Within PBE+D4, the GaAlNP (11-20) surface (space group R3m) (7.0 Å film) is found to have an ionization potential of 4.81 eV.
the Si2P2S (010) surface (space group Cmc21) (9.4 Å film) was studied in PBE (remark: doubtful: it includes the strain energy of another functional's geometry), where its surface energy equals 0.68 J/m2.
the lithium orthoantimonate (100) surface (space group I4/mmm) (10.4 Å film) was studied in PBEsol, where its electron affinity equals 4.03 eV.
the PdNiGe2 (010) surface (space group P21/m) (7.1 Å film) was studied in MACE-MPA-0 (machine-learned potential), where its surface energy equals 1.14 J/m2.
Within PBEsol, the half-Heusler HfNiSi (110) surface (6.1 Å film) is found to have a surface energy of 2.55 J/m2.
Within revTPSS, Cu substituting for Ni in CaMgNi4 (space group F-43m) (1 in 16) is found to have a density of states within about 0.4 eV of the Fermi level of 0.860 states/eV per atom.
Within PBE0@PBE, the LiSbF2Br2 (100) surface (space group Pmn21) (5.9 Å film) is found to have an ionization potential of 7.04 eV.
Within MACE-MPA-0 (machine-learned potential), Sn substituting for As in gallium(III) arsenide (space group I-4m2) (under -3% of biaxial strain in the (001) plane, 1 in 16) is found to have a substitution energy of 1.30 eV.
the rhodium metal (001) surface (space group Fm-3m) (11.5 Å film) was studied in PBE, where its work function equals 5.08 eV. As measured, Rh (Fm-3m) has a work function of 4.65 eV.
Within PBEsol, the InAuPdSn (11-20) surface (space group P3m1) (8.4 Å film) is found to have a density of states within about 0.2 eV of the Fermi level of 0.516 states/eV per atom.
Within LDA, Al substituting for Ge in Ni4GeSi3 (space group R3) (1 in 4) is found to have a density of states within about 0.4 eV of the Fermi level of 0.376 states/eV per atom.
Within MACE-MPA-0 (machine-learned potential), pyrite-type platinum diantimonide (space group Pa-3) is found to have a volume of 23.4 Å³/atom. In experiments on it, the volume is 22.28 Å³/atom (diffraction).
As substituting for Ge (site 1 of 5) in Si6CGe5 (space group P3m1) (1 in 15) was studied in LDA (remark: doubtful: it includes the strain energy of another functional's geometry), where its substitution energy equals 0.30 eV.
Within MACE-MPA-0 (machine-learned potential), MgZnSiGeO6 (space group R3) is found to have a formation energy of -2.28 eV/atom.
Within HSE06@PBE, the beta-germanium(IV) nitride (0001) surface (space group P63/m) (7.7 Å film) is found to have a calculated smallest direct gap of 1.952 eV.
the molybdenum (110) surface (space group Im-3m) (6.6 Å film) was studied in spline MEAM (force field), where its surface energy equals 2.63 J/m2. Measurements on Mo (bcc, Im-3m) find a mean surface energy of 2.2 J/m².
Within PBE0@PBE, a sheet of HfSSe (space group Cm) (1 layer) is found to have an electron affinity of 4.38 eV.
Pt2Ge (space group I4/mmm) was studied in PBE, where its volume equals 17.1 Å³/atom.
Within PBE+D3(BJ), the (11-20) surface of MgZn3O4 (space group P3m1) (6.5 Å film) is found to have an electron affinity of 3.60 eV.
Within PBEsol, Ga substituting for Pt in Mo6PtAl (space group Pm-3) (1 in 4) is found to have a lattice constant a of 4.938 Å, a mean distance from the doped site to its 12 nearest neighbours of 2.763 Å and a change in volume per atom of -0.226 %.
Within PBE+D3(BJ), the GaAl3As3Sb (010) surface (space group Cm) (10.2 Å film) (remark: doubtful: it includes the strain energy of another functional's geometry) is found to have a surface energy of 0.85 J/m2.
Tl2Ga2SSe3 (space group P3m1) was studied in r2SCAN+D3(BJ), where its calculated band gap equals 0.51 eV.
Si substituting for I (site 4 of 4) in triclinic KIO3 (space group P1) (25% Si) was studied in PBE, where its net spin moment of the cell equals 0.959 μB and its largest spin moment on one atom equals 0.145 μB.
Within PBE, Ba substituting for K (10-fold site) in K4CdAs2 (space group R-3m) (1 in 16) is found to have a calculated widest gap near the Fermi level of 0.621 eV and a calculated gap between filled and empty levels of 0.000 eV.
Al4PAsSb2 (space group Cm) was studied in MS2 (remark: doubtful: it includes the strain energy of another functional's geometry), where its formation energy equals -0.38 eV/atom.
VNb2TaO8 (space group Cmm2) was studied in r²SCAN, where its density of states within about 0.4 eV of the Fermi level equals 0.303 states/eV per atom, its spin polarisation near the Fermi level equals 68.49 % and its largest spin moment on one atom equals 2.306 μB.
Ge substituting for Ga (site 2 of 3) in Ga3Al5As8 (space group P3m1) (1 in 9) was studied in PBE, where its substitution energy equals 1.27 eV.
A sheet of 1T-PtSe2 (space group P-3m1) (3 layers) was studied in vdW-DF-C09, where its ionization potential equals 4.99 eV.
As substituting for Te (next to 3 W) in NbWSe3Te (space group Pm) (1 in 4) was studied in PET-OMAD-S (machine-learned potential) (remark: doubtful: it includes the strain energy of another functional's geometry), where its substitution energy equals 0.36 eV.
A 2D form of WSeTe (space group P63mc) (3 layers) was studied in PBE+D3(BJ) (remark: doubtful), where its ionization potential equals 5.27 eV.
Cd2Bi2O4BrCl (space group Pm) was studied in optB86b-vdW, where its electron effective mass equals 0.58 m_e.
Within r2SCAN+D4, a sheet of Sb2Se3 (space group Pnma) (2 layers) is found to have an electron affinity of 4.18 eV. In experiments on Sb2Se3 (Pnma), the electron affinity is 4.15 eV.